Calculated properties

With hybrid DFT (HSE06), we obtain for Ti2LuO5Br [Cm] a calculated Eg (direct) of 4.24 eV.
With r2SCAN+rVV10, we obtain for Zn2SbI [I-42d] a net spin moment of 0.00 μB/atom.
With DFT (r2SCAN), we obtain for MgGa2S4 (magnesium gallium sulfide) [I-4] an atomic volume of 22.2 A^3/atom. When MgGa2S4 (C2/c) is measured, the volume is 20.81 Å³/atom (diffraction).
With DFT (r2SCAN), we obtain for Y2PSe [I41/amd] a net spin moment of 0.00 μB/atom.
Calculations on TlNaCl3 [R3] with DD-RSH-CAM with spin-orbit coupling yield a calculated band gap of 4.02 eV.
Calculations on LaLiGeSe4 [Ama2] with hybrid DFT (HSE06) yield a calculated Eg (direct) of 2.10 eV.
With DFT (r2SCAN), we obtain for SrLaSi3 [Cmcm] a largest site-resolved magnetic moment of 0.07 μ_B and an absolute spin polarisation at the Fermi level of 21 %.
Calculations on La2SiCl2 [C2/m] with r2SCAN+rVV10 yield a density ρ of 4.32 g/cm^3, a ΔE vs. competing phases of 57 meV atom⁻¹, an energy of cohesion of 5.04 eV/atom and a DOS at the Fermi level of 0.35 per eV per atom.